Within r2SCAN+rVV10, a free-standing 2D crystal of TaNbWS₆ [Cm] (1 monolayer) is found to have an ionisation energy of 6.01 eV.

Within HSEsol, the (010) Ta₂O₅ surface [Pmmn] (19.7 Å thick layer) is found to have an ionisation energy of 6.70 eV.

Within DFT-r2SCAN, the (001) rock salt ScN surface [Fm3̄m] (13.6 Å thick layer) is found to have an ionisation energy of 3.73 eV.

the (110) zinc blende CdTe surface (11.4 Å thick layer) was studied in HSE06@PBE, where its ionisation energy equals 5.63 eV. When it is measured, the ionisation energy is 5.78 eV ((110) face).

The (11-20) surface of SnSi2Ge3 [P3m1] (6.1 Å film, hydrogen-capped) was studied in DFT-PBE, where its ionisation energy equals 4.75 eV.

the (0001) SnO₂ surface [P3₂21] (8.5 Å thick layer) was studied in DFT (LDA), where its ionisation energy equals 7.69 eV. Experiment gives SnO2 (rutile, P42/mnm) an ionisation energy of 8.5 eV.

Within DFT-PBE, a free-standing 2D crystal of Bi₃SbTeSe₅ is found to have an ionisation energy of 5.65 eV.

the (112̄0) ordered CdS₀.₅Se₀.₅ surface [P3m1] (4.2 Å thick layer) was studied in DFT (LDA), where its ionisation energy equals 6.17 eV.